Computed values

r²SCAN run on HfOS in P213 (remark: without LO-TO splitting) finished: highest optical phonon frequency at Γ = 597 cm⁻¹
r2SCANh run on LuMoO4 in P-1 (remark: without LO-TO splitting) finished: highest optical phonon frequency at Γ = 854 cm⁻¹
HSE run on In2TeO6 in P321 (remark: without LO-TO splitting) finished: highest optical phonon frequency at Γ = 790 cm⁻¹
r²SCAN run on CdGe2O5 in P-1 (remark: without LO-TO splitting) finished: highest optical phonon frequency at Γ = 860 cm⁻¹
r²SCAN run on Cu2MgSiSe2S2 in C2 (remark: without LO-TO splitting) finished: highest optical phonon frequency at Γ = 484 cm⁻¹
r²SCAN run on Gd3AlO6 in Cmc21 (remark: without LO-TO splitting) finished: highest optical phonon frequency at Γ = 744 cm⁻¹
B3LYP run on NaAlTe2 in I4/mcm (remark: without LO-TO splitting) finished: highest optical phonon frequency at Γ = 342 cm⁻¹
HSE run on Dy3GaO6 in Cmc21 (remark: without LO-TO splitting) finished: highest optical phonon frequency at Γ = 684 cm⁻¹
r2SCANh run on SrGa2O4 in P63 (remark: without LO-TO splitting) finished: highest optical phonon frequency at Γ = 822 cm⁻¹
r²SCAN run on BeGeP2 in I-42d (remark: without LO-TO splitting) finished: highest optical phonon frequency at Γ = 599 cm⁻¹
HSE run on Ca3WO6 in P21/c (remark: without LO-TO splitting) finished: highest optical phonon frequency at Γ = 830 cm⁻¹ [lab value: highest zone-centre phonon 811 cm⁻¹ (powder, Raman)]
r²SCAN run on orthorhombic Gd2TiO5 (remark: without LO-TO splitting) finished: highest optical phonon frequency at Γ = 852 cm⁻¹
r²SCAN run on Zr7O11N2 in P1 (remark: without LO-TO splitting) finished: highest optical phonon frequency at Γ = 780 cm⁻¹
r²SCAN run on Ag2MnSnS4 in I-4 (remark: without LO-TO splitting) finished: highest optical phonon frequency at Γ = 337 cm⁻¹
r²SCAN run on Be3Si9B36C in R3m (remark: without LO-TO splitting) finished: highest optical phonon frequency at Γ = 1109 cm⁻¹
r2SCAN0 run on rhombohedral BiAlO3 (remark: without LO-TO splitting) finished: highest optical phonon frequency at Γ = 783 cm⁻¹
r2SCANh run on Pb2Ti3O8 in P21/m (remark: without LO-TO splitting) finished: highest optical phonon frequency at Γ = 938 cm⁻¹
r2SCAN+U run on CaLaCrTiO6 in Pc (remark: without LO-TO splitting) finished: highest optical phonon frequency at Γ = 766 cm⁻¹
r²SCAN run on BaMgO2 in P3121 (remark: without LO-TO splitting) finished: highest optical phonon frequency at Γ = 637 cm⁻¹
HSE run on AgHg2GaS4 in I-42m (remark: without LO-TO splitting) finished: highest optical phonon frequency at Γ = 336 cm⁻¹
r²SCAN run on Zr2TiO6 in P42/mnm (remark: without LO-TO splitting) finished: highest optical phonon frequency at Γ = 790 cm⁻¹
r²SCAN run on KSi2N3 in Cmc21 (remark: without LO-TO splitting) finished: highest optical phonon frequency at Γ = 1150 cm⁻¹
HSE run on Mg4Ta2O9 in P21/c (remark: without LO-TO splitting) finished: highest optical phonon frequency at Γ = 841 cm⁻¹ [lab value: Mg4Ta2O9 (P-3c1): highest zone-centre phonon 823 cm⁻¹ (powder, 84 K, Raman scattering)]
r2SCANh run on BaZnO2 in P3121 (remark: without LO-TO splitting) finished: highest optical phonon frequency at Γ = 640 cm⁻¹